DFT results

We ran mTASK on trigonal MgSe2Zn (space group #156) and found that its mean electron mass is 0.21 electron masses.

We ran LDA on monoclinic As5B4Ga (space group #8) and found that its hole mass (harmonic mean over directions) is 0.251 m_e.

We ran r²SCAN on tetragonal BInN2 (space group #115) (-1.5% biaxial strain in the (110) plane) and found that its energy relative to the unstrained cell is 5.681 meV/atom and its mean in-plane stress, positive in tension is -5.904 GPa.

We ran r²SCAN+rVV10+SOC on monoclinic La4NiPt3Si4 (space group #5) and found that its density of states within about 0.4 eV of the Fermi level is 0.640 states/eV per atom.

When trigonal Hf2Se8SnZr (space group #156) is calculated with rVV10, the elastic constant C33 is 41.04 GPa, the elastic constant C44 is 9.63 GPa and the Poisson's ratio (Hill average) is 0.251.

When monoclinic ClHfS2Tl (space group #11) (-3% uniaxial strain along [010]) is calculated with GGA-PBEsol (remark: without LO-TO splitting), the top optical phonon is 334 cm⁻¹.

When orthorhombic BaCu3O5Sr (space group #38) (-2% biaxial strain in the (001) plane) is calculated with MACE-MPA-0 (machine-learned potential) (remark: without LO-TO splitting), the top optical phonon is 531 cm⁻¹.

When TlAlF4 (space group P4/mmm) is calculated with GGA-PBEsol, the volume is 14 Å³ per atom. When TlAlF4 (P4/mmm) is measured, the volume is 14.36 Å³/atom (diffraction).